Calculated properties

Q: What does CAM-B3LYP give for Sn-site Zn (Zn_Sn) in orthorhombic calcium orthostannate [Pbam] (1 out of 4)?
A: The theoretical largest gap near E_F is 3.050 eV, the net spin magnetisation per cell is 2 μB and the maximum site-projected spin moment is 0.333 μB.
Experimentally, undoped Ca2SnO4 (Pbam) has a band gap of 5.05 eV.

Task: estimate the HSE06 result for cubic yttria.
Answer: theoretical largest gap near E_F 5.742 eV and theoretical occupied-unoccupied gap 5.742 eV
When it is measured, the band gap is 5.6 eV (cubic).

Q: What does r2SCANh give for Gd-site Y (Y_Gd) in zircon-type gadolinium vanadate (1 out of 6)?
A: The theoretical largest gap near E_F is 4.226 eV, the theoretical occupied-unoccupied gap is 4.226 eV, the net spin magnetisation per cell is 35 μB and the maximum site-projected spin moment is 6.950 μB.

Q: What does GW (G0W0@r2SCAN) give for Pt-site Ge (Ge_Pt) in beta-platinum(IV) oxide (1 out of 8) (remark: doubtful: the step to a band edge, which was taken from another method's bands, may not hold here)?
A: The theoretical largest gap near E_F is 1.621 eV and the theoretical occupied-unoccupied gap is 1.621 eV.
Experiment gives PtO2 (P-3m1) a band gap of 1.3 eV (film, optical).

Task: estimate the PBEsol result for Br substituting for Cl in Sr2HFCl2 [P-4m2] (1 in 16).
Answer: theoretical largest gap near E_F 4.141 eV and theoretical occupied-unoccupied gap 4.141 eV

Task: estimate the PBEsol result for Ga-site Al (Al_Ga) (site 1 of 2) in rhombohedral Ga6 In1 P7 [R3] (x_Al = 8.33%) (remark: doubtful: the k-points may have missed a band edge, or a crossing of bands).
Answer: theoretical largest gap near E_F 1.516 eV and theoretical occupied-unoccupied gap 1.516 eV

Task: estimate the revTPSS result for orthorhombic Mg1 O5 Ti1 Zr1 [Cmc21].
Answer: theoretical largest gap near E_F 3.510 eV and theoretical occupied-unoccupied gap 3.510 eV

Q: What does r2SCAN give for Te substituting for Br (site 2 of 2) in K2SrSnBr6 [R3] (16.7% Te) (remark: doubtful)?
A: The theoretical largest gap near E_F is 0.567 eV.

Task: estimate the HSE06 result for a neutral interstitial Cu atom (Cu_i) in monoclinic Pb5 S1 Te4 [C2/m] (supercell of 30 atoms).
Answer: theoretical largest gap near E_F 0.928 eV and theoretical occupied-unoccupied gap 0.000 eV

Task: estimate the DD-RSH-CAM result for a neutral Ga vacancy (V_Ga) in trigonal Al4 As6 Ga1 In1 [P3m1] (supercell of 48 atoms) (remark: doubtful: the moment doesn't fit the electron count, so bands are partly filled on this k-mesh).
Answer: theoretical largest gap near E_F 0.705 eV, theoretical occupied-unoccupied gap 0.000 eV, net spin magnetisation per cell 2 μB and maximum site-projected spin moment 0.322 μB

Q: What does r2SCAN give for Si-site Ge (Ge_Si) (site 1 of 2) in monoclinic silicon disulfide [C2] (1 out of 16)?
A: The theoretical largest gap near E_F is 2.643 eV and the theoretical occupied-unoccupied gap is 2.643 eV.

Task: estimate the DD-RSH-CAM result for Ca3AsClBr2 [P4/mmm].
Answer: theoretical largest gap near E_F 3.308 eV and theoretical occupied-unoccupied gap 3.308 eV